Simulation summary

Task: estimate the GLLB-SC result for lead(II) zirconate (I4/mcm).
Answer: hole effective mass mh* harmonically averaged over directions 0.878 m_e

Task: estimate the SevenNet-l3i5+D3(BJ) (machine-learned potential) result for K2ClBr (R-3m) (+3% uniaxial deformation along [11-20]).
Answer: V/N 33.3 Å^3/atom

Task: estimate the PBEsol result for TaZrSi2 (R-3m) (-1% biaxial strain in the (0001) plane).
Answer: out-of-plane strain ε⊥ for the (0001) orientation 1.488 %

Task: estimate the PBE+D3(BJ) result for ZnGa2Se4 (Aem2).
Answer: enthalpy of formation -0.61 eV per atom

Q: What does PBEsol+D3 give for BaCaO4 (P21/c)?
A: The electron effective mass is 0.80 m_e.

Q: What does MACE-MPA-0 (machine-learned potential) give for Ga5CoHf (P4/mmm) (+1% biaxial strain parallel to (001))?
A: The strain-induced change in total energy is 1.716 meV/atom and the mean in-plane stress (negative in compression) is 1.688 GPa.

Task: estimate the SevenNet-l3i5 (machine-learned potential) result for PbGe3 (P-4m2).
Answer: elastic constant C44 14.98 GPa, VRH Poisson's ratio 0.374, polycrystalline P-wave velocity 3.311 km/s, transverse elastic wave velocity in the polycrystal 1.486 km/s and Debye temperature ΘD from the average sound velocity 163.7 K

Task: estimate the PBEsol+U result for calcite-type iron(III) borate (remark: not the ground state).
Answer: hole effective mass mh* harmonically averaged over directions 1.645 m_e and maximum atom-resolved spin moment 4.360 Bohr magnetons
In the lab, it shows an ordered moment of 4.7 μB (for Fe, at 77 K).

Task: estimate the r2SCAN result for A15 V3Sn (Pm-3n) (+0.5% biaxial strain in the (001) plane).
Answer: density of states N(E) averaged over approximately EF ± 0.2 eV 1.293 states/eV per atom

Q: What does PBEsol give for yttrium(III) nitride (P-6m2)?
A: The ΔE relative to the B1 phase is 473.0 meV/atom.

Q: What does r2SCAN+D3(BJ) give for B2 caesium bromide (P = 3 GPa)?
A: The V/N is 34.7 Å^3/atom.

Task: estimate the PBE result for Co7GeSi (P3m1).
Answer: enthalpy of formation -0.14 eV per atom